First-principles data

formula; symmetry; case; functional; remark; result; experimental value
L21 YbAu2In; -; -1.5% biaxial strain in the (111) plane; CHGNet 0.3.0 (machine-learned potential); -; "strain energy -4.519 meV per atom; direction-averaged in-plane stress σip (positive for tension) 1.480 GPa"; -
ordered Sn0.25Si0.25Ge0.5; P3m1; -0.8% biaxial strain in the (0001) plane; PET-OMat-S (machine-learned potential); -; average volume per atom 25.5 A^3/atom; -
Ta3Ti2WN6; P3; +1.2% biaxial strain in the (0001) plane; DFT-PBE; -; theoretical VBM–CBM gap 0.00 eV; -
BiI3; P-31m; -; PBE+D3(BJ); -; "second-order elastic constant C33 16.68 GPa; second-order elastic constant C44 4.41 GPa; Poisson's ratio (Voigt–Reuss–Hill average) 0.265"; -
ZnO; F-43m; +2% biaxial strain in the (111) plane; PET-MAD-S 1.6 (machine-learned potential); -; average volume per atom 12.1 A^3/atom; unstrained ZnO (P63mc): volume = 11.90 Å³/atom (298 K, diffraction)
Ni2InSb; P2_1; at 9 GPa; DFT (r2SCAN); -; electronic density of states near the Fermi level (within about 0.2 eV) 0.388 states/eV per atom; -
Ca2NF; P-3m1; -; DFT-PBEsol; without LO-TO splitting; top zone-centre optical mode 520 cm^-1; -
Hf2ZrNbO8; P-4m2; +0.5% biaxial strain in the (110) plane; DFT-PBEsol; -; "lattice constant a 3.561 angstrom; lattice parameter c 10.24 angstrom; crystal density 8.556 g/cm³; average nearest-neighbor distance 2.056 angstrom; smallest first-neighbour distance of oxygen 2.039 angstrom; maximum distance from O to its first-shell neighbors 2.615 angstrom"; -
InGa3Al2As6; P3m1; -; WC; -; theoretical smallest valence-to-conduction band gap at the same k-point 0.241 eV; -
BaK3; Fm-3m; -; DFT-PBE; -; "crystal density 1.509 g/cm³; average nearest-neighbor distance 4.498 angstrom; lattice constant a 10.39 angstrom; ⟨d⟩ from the Ba site to its 8 NNs 4.498 angstrom"; -
MnFe2Pt3; P4/mmm; -; DFT-PBE; doubtful; net magnetization 1.81 μB/atom; -
ZrReSe4; P-6m2; -; rev-vdW-DF2; -; electronic density of states near the Fermi level (within about 0.2 eV) 0.623 states/eV per atom; -
Bi2TaSbO8; Cm; +1.5% biaxial strain in the (010) plane, other dimensions held; SevenNet-0 (machine-learned potential); -; "strain energy 2.720 meV per atom; direction-averaged in-plane stress σip (positive for tension) 1.968 GPa"; -
Li2SnN2; P-3m1; -; DFT-PBEsol; -; average volume per atom 10.0 A^3/atom; -
HfSiO4; C2/m; -; DFT-PBE; -; ⟨d⟩ from the Si site to its 6 NNs 1.824 angstrom; -
Li2RhIn; F-43m; -; DFT (r2SCAN); -; "electronic density of states near the Fermi level (within about 0.2 eV) 0.341 states/eV per atom; mean Fermi speed 7.915 10⁵ m/s"; -
MnCl2; -; sheet, on the lattice of CoCl2; hybrid DFT (HSE06); -; largest atomic spin magnetic moment 4.527 μ_B; -
HgPbSSe; P3m1; -; rev-vdW-DF2; -; average volume per atom 32.8 A^3/atom; -
MgSiO3; C2/m; +3% biaxial strain in the (100) plane, other dimensions held; MACE-MPA-0 (machine-learned potential); without LO-TO splitting; top zone-centre optical mode 949 cm^-1; unstrained MgSiO3 (R-3): highest zone-centre phonon = 802 cm⁻¹ (powder, 293 K, Raman spectroscopy)
Ag3CuNi2Sn2; Pm; +1% uniaxial strain along [001]; DFT-PBEsol; -; "strain energy 0.467 meV per atom; axial stress under uniaxial loading (tensile positive) 1.006 GPa"; -
Ba2ZrTiO6; Pmm2; -0.75% biaxial strain in the (001) plane; rigid-ion Morse (force field); doubtful; "strain energy 1.720 meV per atom; direction-averaged in-plane stress σip (positive for tension) -2.700 GPa"; -
CrNbS4; P-6m2; at 6 GPa; DFT (r2SCAN); doubtful; electronic density of states near the Fermi level (within about 0.2 eV) 0.441 states/eV per atom; -
Sc2InN3; Immm; -; DFT-PBE; doubtful; directionally averaged hole effective mass (harmonic mean) 0.584 m0; -
GaB5N4P2; Cm; at 0.5 GPa; PET-OMAD-S+D3(BJ) (machine-learned potential); -; average volume per atom 11.9 A^3/atom; -
HfMnGa2; Cmmm; -; PET-OMat-S (machine-learned potential); -; minimum optical phonon frequency ω_min at the Γ point (imaginary modes negative) 69.30 cm^-1; -
hcp Tm; P63/mmc; -; DFT (LDA); -; largest atomic spin magnetic moment 1.177 μ_B; ordered moment = 7 μB (hexagonal, for Tm, neutron diffraction)
ordered Si0.5Ge0.3Sn0.2; R3m; -0.75% biaxial strain in the (0001) plane; DFT-PBE; -; strain perpendicular to the (0001) plane 0.299 %; -
ordered Mg0.5Zn0.5O; Pmc2_1; +3% uniaxial strain along [100]; rigid-ion Morse (force field); -; "strain energy 2.674 meV per atom; axial stress under uniaxial loading (tensile positive) 2.333 GPa"; -
ZrSSe; C2/m; -; hybrid DFT (HSE06); -; theoretical smallest valence-to-conduction band gap at the same k-point 0.840 eV; -
Ga2AlBP4; P3m1; -; DFT (LDA); -; average electron effective mass 0.24 m0; -
MgPbBi2; P4/mmm; +2.4% biaxial strain in the (001) plane; DFT (LDA); -; "electronic density of states near the Fermi level (within about 0.2 eV) 0.472 states/eV per atom; direction-averaged in-plane stress σip (positive for tension) 0.940 GPa"; -
ScGaAl2S6; R3; -; DFT-PBEsol; -; average volume per atom 18.2 A^3/atom; -